DFT results

formula & space group & functional & result & measured \\
\hline
CoNi8 & I4/mmm & r²SCAN+DMFT at 600 K with a fixed double counting, paramagnetic & DMFT spectral gap in the paramagnetic state 0.0 eV; maximum DMFT instantaneous local moment √⟨m_z²⟩ 1.66 μ_B; largest long-lived local moment along one axis in paramagnetic DMFT 1.07 μ_B & - \\
Mg2TaO4 & Cc & DFT (r2SCAN) & magnetic moment per atom 0.00 μB/atom & - \\
hexagonal CsMgCl$_{3}$ & P6$_{3}$/mmc & hybrid DFT (HSE06) & calculated minimum direct band gap 6.66 eV & band gap 8.5 eV \\
Sr$_{2}$NiGa$_{5}$Si & Pma2 & DFT (r2SCAN) & cell volume per atom 20.9 Å^3/atom & - \\